First-principles data

r2SCAN+rVV10 predicts that trigonal Ti9S28(10-10) surface [P321, trigonal] has a surface energy γ of 0.23 J m-2. r2SCAN meta-GGA gives hexagonal YNbN2(10-11) surface [P6_3/mmc, hexagonal] a WF of 3.08 eV. DFT-LDA predicts that orthorhombic Rb2Te3 [Immm, orthorhombic] has a cell volume per atom of 36.5 Å^3/atom. Experiment gives Rb2Te3 (Pnma) a volume of 40.83 Å³/atom (diffraction). r2SCAN+rVV10 predicts that rhombohedral BiSbS3 [R3m, rhombohedral] has a shear modulus of 22 GPa and a modulus of elasticity of 54 GPa. r2SCAN meta-GGA gives the (41-50) surface of NaBa3CaB3N6 [R-3m] (remark: may be polar) a surface energy γ of 0.91 J m-2. r2SCAN meta-GGA predicts that monoclinic NaMgZnBeScSe5 [Pm, monoclinic] has an incompressibility of 56 GPa. HSE06 hybrid DFT predicts that CsAlF4 [I41/a] has a computed bandgap of 9.20 eV. HSE06 hybrid DFT predicts that hexagonal SrBe3O4 [P-62c, hexagonal] has a smallest vertical energy difference, up to 5 eV, between the electron band and the next band near the conduction band edge in HSE06 of 0.65 eV.